How well do first-principles methods describe KGa(SeO3)2 (Pnma)?

### Volume
| source | value | notes |
|---|---|---|
| experiment | 14.53 Å³/atom | 173 K, diffraction |
| r2SCAN | 14.69 Å³/atom | calculated |